Simulation summary

At the PBEsol level, antifluorite sodium selenide in Fm-3m (pressurized to 0.5 GPa) shows a Poisson's ratio (Hill average) of 0.265, a longitudinal speed of sound in a polycrystal of 4.207 km/s, a transverse speed of sound in a polycrystal of 2.378 km/s and an elastic Debye temperature of 268.4 K.

According to PBEsol, beta-cristobalite silica in I-42d (pressurized to 4 GPa) has a volume of 13.0 Å³/atom. When SiO2 (P3221) at ambient pressure is measured, the volume is 12.54 Å³/atom (diffraction).

According to revTPSS, indium(I) iodide in Cmcm has a volume of 35.5 Å³/atom. Measurements on it find a volume of 37.35 Å³/atom (diffraction).

According to PBEsol+D3(BJ), c-boron phosphide ((001) in-plane biaxial strain of -2.4%) has an electron effective mass of 0.31 m_e. When unstrained BP (zincblende, F-43m) is measured, the electron mass is 0.67 m_e (300 K).